monoclinic AgZnGaS3 (Cm, no. 8), Cu-on-Ag substitution (CuAg), site fraction 1/6 by hybrid DFT (HSE06) => theoretical largest eigenvalue gap in the neighborhood of the Fermi level 1.909 eV, theoretical electronic gap between occupied and empty levels 1.909 eV
trigonal K3Ta2FeO9 (P-3m1, no. 164), neutral K vacancy (VK) (site 1 of 2), 30-atom simulation cell by hybrid DFT (HSE06) => theoretical largest eigenvalue gap in the neighborhood of the Fermi level 0.954 eV, theoretical electronic gap between occupied and empty levels 0.000 eV, cell spin magnetic moment 7 μB, maximum atom-resolved spin moment 2.697 μB
Cu2CdGeTe4 (I-42m), Hg substituting for Cu, 1 in 8 by hybrid DFT (HSE06) => theoretical largest eigenvalue gap in the neighborhood of the Fermi level 0.460 eV, theoretical electronic gap between occupied and empty levels 0.000 eV
VOF3, neutral O vacancy in a sheet, 40-atom cell by hybrid DFT (HSE06) => theoretical largest eigenvalue gap in the neighborhood of the Fermi level 2.784 eV, theoretical electronic gap between occupied and empty levels 1.946 eV, cell spin magnetic moment 2 μB
AgCuHgSiS4 (I-4) by r2SCAN+D3(BJ) => theoretical largest eigenvalue gap in the neighborhood of the Fermi level 0.616 eV, theoretical electronic gap between occupied and empty levels 0.616 eV
orthorhombic ordered Hg0.25Zn0.75Se (Pmn21, no. 31) by hybrid DFT (HSE06) => theoretical largest eigenvalue gap in the neighborhood of the Fermi level 1.661 eV, theoretical electronic gap between occupied and empty levels 1.661 eV
In3AlO6 (P-6m2) by GW (G0W0@r2SCAN) => theoretical largest eigenvalue gap in the neighborhood of the Fermi level 2.771 eV, theoretical electronic gap between occupied and empty levels 2.771 eV
trigonal KPtO6I (P312, no. 149), F-on-O substitution (FO), site fraction 1/18 by hybrid DFT (HSE06) => theoretical largest eigenvalue gap in the neighborhood of the Fermi level 1.672 eV, theoretical electronic gap between occupied and empty levels 1.672 eV, cell spin magnetic moment 1 μB, maximum atom-resolved spin moment 0.224 μB
SnC (P3m1) by LAK => theoretical largest eigenvalue gap in the neighborhood of the Fermi level 1.434 eV, theoretical electronic gap between occupied and empty levels 1.434 eV
triclinic AuPSe4 (P-1, no. 2), Te-on-Se substitution (TeSe) (site 3 of 4), site fraction 1/24 by DD-r2SCANH => theoretical largest eigenvalue gap in the neighborhood of the Fermi level 1.683 eV, theoretical electronic gap between occupied and empty levels 1.683 eV
triclinic Ga2Al2AsSb3 (P1, no. 1) by hybrid DFT (HSE06) => theoretical largest eigenvalue gap in the neighborhood of the Fermi level 1.014 eV, theoretical electronic gap between occupied and empty levels 1.014 eV
InGa3Al3P7 (R3m), neutral Ga vacancy (site 2 of 3), 42-atom cell by hybrid DFT (HSE06) (remark: doubtful: the run may have ended in a false, metastable or unconverged electronic or spin state) => theoretical largest eigenvalue gap in the neighborhood of the Fermi level 0.879 eV, theoretical electronic gap between occupied and empty levels 0.000 eV, cell spin magnetic moment 0.496 μB, maximum atom-resolved spin moment 0.312 μB
monoclinic Na2Ti6O13 (C2/m, no. 12), neutral O vacancy (VO) (site 2 of 7), 42-atom simulation cell by DD-PBE0 => theoretical largest eigenvalue gap in the neighborhood of the Fermi level 3.139 eV, cell spin magnetic moment 2 μB, maximum atom-resolved spin moment 0.439 μB [measured: undoped Na2Ti6O13 (C2/m): band gap 3.5 eV (powder)]
monoclinic In2AlP2As (Cm, no. 8), neutral In on the Al site (InAl), 36-atom simulation cell by DFT (r2SCAN) => theoretical largest eigenvalue gap in the neighborhood of the Fermi level 1.349 eV, theoretical electronic gap between occupied and empty levels 1.349 eV
triclinic BiNbO4, Hf-on-Nb substitution (HfNb) (site 2 of 2), site fraction 1/4 by hybrid DFT (HSE06) => theoretical largest eigenvalue gap in the neighborhood of the Fermi level 2.538 eV, theoretical electronic gap between occupied and empty levels 0.712 eV, cell spin magnetic moment 1 μB, maximum atom-resolved spin moment 0.198 μB [measured: BiNbO4 (P-1): optical gap 3.36 eV (at an unstated temperature, by diffuse reflectance, on a polycrystal)]
HfAsO4F (C2/m), N substituting for O (site 1 of 3), 1 in 16 by M06-SX => theoretical largest eigenvalue gap in the neighborhood of the Fermi level 3.299 eV, theoretical electronic gap between occupied and empty levels 3.299 eV, cell spin magnetic moment 1 μB, maximum atom-resolved spin moment 0.627 μB
triclinic KAuHgS2 (P-1, no. 2), Mg-on-Au substitution (MgAu), site fraction 1/6 by hybrid DFT (HSE06) => theoretical largest eigenvalue gap in the neighborhood of the Fermi level 2.193 eV, theoretical electronic gap between occupied and empty levels 0.000 eV
rhombohedral AcZnPO (R-3m, no. 166), neutral native O interstitial (O_i), 32-atom simulation cell by hybrid DFT (HSE06) => theoretical largest eigenvalue gap in the neighborhood of the Fermi level 1.678 eV, theoretical electronic gap between occupied and empty levels 1.678 eV
chalcopyrite AgGaTe2, Sc-on-Ag substitution (ScAg), site fraction 1/8 by hybrid DFT (HSE06) => theoretical largest eigenvalue gap in the neighborhood of the Fermi level 1.094 eV, theoretical electronic gap between occupied and empty levels 0.000 eV [measured: undoped AgGaTe2 (chalcopyrite, I-42d): band gap 1.32 eV (300 K)]
Sr2TlInI6 (R3) by DFT-PBEsol => theoretical largest eigenvalue gap in the neighborhood of the Fermi level 2.990 eV, theoretical electronic gap between occupied and empty levels 2.990 eV
triclinic BiGaSe3 (P-1, no. 2), neutral Se vacancy (VSe) (next to 3 Bi), 30-atom simulation cell by hybrid DFT (HSE06) => theoretical largest eigenvalue gap in the neighborhood of the Fermi level 0.867 eV, theoretical electronic gap between occupied and empty levels 0.867 eV
tetragonal Be2Zn3SSe4 (I-4m2, no. 119), neutral native Be interstitial (Be_i), 50-atom simulation cell by DFT-PBEsol (remark: doubtful) => theoretical largest eigenvalue gap in the neighborhood of the Fermi level 0.819 eV
tetragonal Rb2AgCuBr4Cl2 (I4/mmm, no. 139), Te-on-Cl substitution (TeCl), site fraction 1/8 by r2SCANh (remark: doubtful) => theoretical largest eigenvalue gap in the neighborhood of the Fermi level 0.217 eV, cell spin magnetic moment 1 μB
trigonal Ca2MnO3 (P-3m1, no. 164), Bi-on-Mn substitution (BiMn), site fraction 1/4 by DFT-PBEsol => theoretical largest eigenvalue gap in the neighborhood of the Fermi level 0.910 eV, theoretical electronic gap between occupied and empty levels 0.000 eV